DFT results

| crystal | symmetry | system | functional | remark | result | lab value |
|---|---|---|---|---|---|---|
| PtTe2 | P-3m1 | - | GGA-PBE | - | volume 25.9 Å^3/atom | volume = 24.43 Å³/atom (diffraction) |
| AlTaO4 | C2/m | - | LDA | - | formation energy per atom -3.35 eV per atom | - |
| ordered Mg0.5Zn0.5O | P3m1 | Cu dopant on a Zn site (CuZn) (site 1 of 2), 1-in-8 replacement | GGA-PBEsol | - | a-axis length 3.262 Å; unit-cell edge length c 10.28 Å; average of the 4 shortest interatomic distances from the doping site 1.983 Å; per-atom volume change ΔV/V_0 -0.181 % | - |
| PtSb2(10-10) | P-3m1 | 3.5 Å slab | GGA-PBE | - | surface formation energy 0.59 J/m2 | - |
| NbAs2(110) | C2/m | 9.3 Å slab | GGA-PBE | doubtful: it includes the strain energy of another functional's geometry | surface formation energy 1.26 J/m2 | - |
| ordered In0.75Ga0.25Se | Cm | atomically thin sheet, 1-layer | PBEsol+D3 | doubtful | electron affinity χ 4.49 eV | - |
| ordered In0.8Al0.2P0.8Sb0.2 | I-4 | - | MACE-MPA-0 (machine-learned potential) | - | formation energy per atom -0.26 eV per atom | - |
| TaNbO5 | Pmc2_1 | - | r²SCAN | - | a-axis length 3.788 Å; unit cell dimension b 7.344 Å; unit-cell edge length c 6.221 Å; density 6.790 g/cm^3; average distance between Nb and its 6 nearest neighbours 1.993 Å | - |
| FePd | R-3m | - | PET-OMat-S (machine-learned potential) | - | bulk modulus B_0 158 GPa | - |
| rock-salt TiC(001) | Fm-3m | 8.6 Å slab | GGA-PBEsol | - | surface formation energy 1.91 J/m2 | TiC (Fm-3m): mean surface energy = 1.19 J/m² (face) |
| ordered Ba0.5Sr0.5F2(11-20) | R-3m | 4.3 Å slab | LDA (VWN) | doubtful: it includes the strain energy of another functional's geometry | surface formation energy 0.50 J/m2 | - |
| Pb5S3Te2 | R-3m | (11-20) surface, 4.3 Å film | LDA | - | valence band maximum below the vacuum level 4.80 eV | - |
| B2 PdCu | - | Ag dopant on a Cu site (AgCu), 1-in-16 replacement | GGA-PBE | doubtful: it includes the strain energy of another functional's geometry | energy of substitution 0.47 eV | - |
| FeAl(110) | Pm-3m | 6.1 Å slab | r²SCAN | doubtful: it includes the strain energy of another functional's geometry | surface formation energy 1.57 J/m2 | - |
| AuCuSb | Pmm2 | neutral Sb self-interstitial (Sb_i), periodic cell with 24 atoms | r²SCAN | - | DOS within ~0.4 eV of E_F 0.331 states/eV per atom | - |
| Li3OCl | Pm-3m | - | GGA-PBEsol | - | calculated maximum gap around the Fermi energy 4.747 eV; calculated E_gap (HOMO-LUMO) 4.747 eV | - |
| ordered In0.75Ga0.25P0.75As0.25 | Pm | - | PET-MAD-S 1.6 (machine-learned potential) | - | volume 25.0 Å^3/atom | - |
| corundum-type Ga2O3(0001) | - | 9.0 Å slab | r2SCAN+D3(BJ) | - | calculated minimum direct band gap 3.594 eV | bulk Ga2O3 (α (corundum), R-3c): smallest direct gap = 5.3 eV |
| ordered Mg0.375Zn0.625O | Cm | neutral O vacancy (VO) (site 4 of 6), 32-atom cell, chemical potentials of the pure elements | GGA-PBE | - | defect formation energy 3.75 eV | - |
| ordered Hf0.5Ti1.5N(010) | Amm2 | 10.4 Å slab | GGA-PBEsol | - | DOS within ~0.2 eV of E_F 0.761 states/eV per atom | - |
| HfTaC2 | R-3m | Cl dopant on a C site (ClC), 1-in-14 replacement | PET-MAD-S 1.6 (machine-learned potential) | - | energy of substitution 1.41 eV | - |
| ordered Sc0.6In0.4N | I4/mmm | - | GGA-PBEsol | doubtful: the gap is so narrow that the bands may be inverted | hole effective mass m_h* harmonically averaged over directions 0.476 m0 | - |
| AlCl3 | - | Cd dopant on an Al site (CdAl) in a sheet, 1-in-8 replacement | WC | - | net spin magnetic moment per cell 1 μB; max. atomic spin moment m_s 0.108 μB | - |
| ordered Ta0.5Nb0.5Te4(100) | P422 | 13.3 Å slab | RPBE | doubtful: it includes the strain energy of another functional's geometry | surface formation energy 0.06 J/m2 | - |
| YScNb2O8 | P2 | - | SevenNet-0 (machine-learned potential) | - | G_H 40.10 GPa; Young's modulus (Voigt–Reuss–Hill average) 109.0 GPa; highest phonon frequency at q = 0 for the cell used in the calculation 770.0 1/cm; VRH Poisson's ratio 0.358; polycrystalline longitudinal sound velocity 6.098 km/s; transverse acoustic velocity v_T in polycrystalline form 2.864 km/s | - |
| WGeSi | C2/m | - | GGA-PBEsol | - | formation energy per atom -0.22 eV per atom | - |
| ordered Hf0.6Zr0.4N | C2/m | neutral N self-interstitial (N_i), 30-atom cell, chemical potentials of the pure elements | r²SCAN | doubtful | defect formation energy 2.46 eV | - |
| HfZrO4 | Cmmm | neutral Zr vacancy, 24-atom cell | GGA-PBE | - | max. atomic spin moment m_s 0.668 μB | - |
| In6P5As | Cm | - | GGA-PBEsol | - | minimum nearest-neighbour distance 2.536 Å | - |
| ordered Ge0.5Si0.5O2 | Cmmm | - | GGA-PBEsol | - | volume 8.7 Å^3/atom | - |
| InTe | P-6m2 | sheet, 1 layer | PBE+D3(BJ) | - | energy of cleavage 0.31 J/m2 | - |
| 4H-SiC | P63mc | neutral C vacancy (site 1 of 2), 32-atom cell, C-rich | PW91 | doubtful: it includes the strain energy of another functional's geometry | defect formation energy 4.16 eV | - |